Computed values

r²SCAN run on rhombohedral YZrAs2 in No. 166 finished: bulk modulus = 103 GPa
r2SCAN+rVV10 run on trigonal AgScHf2S6 in No. 162 finished: bulk modulus = 46 GPa
PBEsol run on CaHf4N6 in Cmcm finished: bulk modulus = 194 GPa
r²SCAN run on BaSc8Sn2Te8 in Cmcm finished: bulk modulus = 54 GPa
r2SCAN+rVV10 run on rhombohedral Pt2Se3 in No. 166 finished: bulk modulus = 59 GPa
r²SCAN run on Pt3In5 in R-3m finished: bulk modulus = 118 GPa
r²SCAN run on orthorhombic lithium titanyl arsenate in No. 62 finished: bulk modulus = 101 GPa
r²SCAN run on C49 titanium disilicide finished: bulk modulus = 135 GPa; vs lab value: TiSi2 (Fddd): bulk modulus 148.9 GPa (single crystal, Hill average of Nakamura's measured elastic constants)